Calculated properties

niobium subcarbide(100) slab (Pnma), 21.7 Å thin film
functional: RPBE
work function: 3.12 eV

2H-niobium disulphide, 2D sheet, 3 monolayers
functional: PBE+D3(BJ)
work function: 6.08 eV

TaMoSe2S2, sheet
functional: DFT (PBEsol)
remark: doubtful
work function: 5.63 eV

BaPtSb(11-20) slab (P-6m2), 9.1 Å thin film
functional: DFT (PBEsol)
work function: 3.53 eV

face-centered cubic palladium(111) slab, 11.2 Å thin film
functional: optB88-vdW
work function: 5.53 eV
experimental value: work function = 5.67 eV ((111) face, from a review of measurements)

ZrTaCN(11-20) slab (P3m1), 4.7 Å thin film
functional: DFT (PBE)
work function: 3.68 eV

Al4Ta3NbTe16, 2D sheet
functional: DFT (PBEsol)
work function: 4.91 eV

VMoN2(11-20) slab (P-6m2), 6.9 Å thin film
functional: r2SCAN meta-GGA
work function: 3.83 eV

NiCuSb2(11-20) slab (P-3m1), 4.0 Å thin film
functional: DFT-LDA
work function: 4.42 eV

Fe3Al, (110) film, about 8 Å thick
functional: DFT (PBEsol)
work function: 4.81 eV

Na3Bi (Fm-3m), (110) surface, 5.4 Å film
functional: rev-vdW-DF2
work function: 3.18 eV

FeNiTe2 (P-3m1), (11-20) surface, 7.8 Å film
functional: r2SCAN meta-GGA
remark: doubtful
work function: 4.40 eV

C40 vanadium disilicide(0001) slab, 8.5 Å thin film
functional: r2SCAN meta-GGA
work function: 4.09 eV
experimental value: VSi2 (P6222): work function = 3.2 eV (298 K)

CuIn2 (C2/m), (010) surface, 5.3 Å film
functional: DFT (PBE)
work function: 4.01 eV

WGeSi(100) slab (I4mm), 8.2 Å thin film
functional: optB86b-vdW
work function: 5.01 eV

MoP (P-6m2), (11-20) surface, 6.4 Å film
functional: vdW-DF-C09
work function: 4.59 eV